DFT results

| compound | symmetry | system | measured | functional | result |
|---|---|---|---|---|---|
| Mg$_{3}$Zn$_{4}$Se$_{7}$ | R3m, no. 160 | - | - | HLE16 | hole mass (harmonic mean over directions) 0.924 m_e |
| niobium arsenide | I4$_{1}$md, no. 109 | - | volume 17.39 Å³/atom (diffraction) | DFT-LDA | volume 16.8 Å³ per atom |
| Pb$_{3}$ZnSe$_{2}$Te$_{2}$ | Pmm2, no. 25 | - | - | PET-OMAD-S (machine-learned potential) | lowest optical phonon at the zone centre (negative if imaginary) 23.48 cm⁻¹ |
| MoNbS$_{4}$ | Pmmn, no. 59 | in the MoReS$_{4}$ lattice | - | rVV10 | bulk modulus 64 GPa |
| CrCu$_{3}$Te$_{4}$ | P$\bar{4}$3m, no. 215 | - | - | DFT-LDA | net magnetic moment 0.13 μB per atom |
| ZrFe$_{2}$Sn | Fm$\bar{3}$m, no. 225 | - | - | DFT (PBEsol) | density 9.136 g/cm³; mean distance to the nearest neighbour 2.668 Å; lattice constant a 6.161 Å; mean distance from the Fe site to its 8 nearest neighbours 2.668 Å |
| RbFeF$_{6}$ | R$\bar{3}$m, no. 166 | parallel (FM) spin order | - | r2SCANh | net magnetic moment 0.38 μB per atom |
| Sb7O5F11 | C2 | - | - | r2SCAN-L | calculated smallest direct gap 3.794 eV |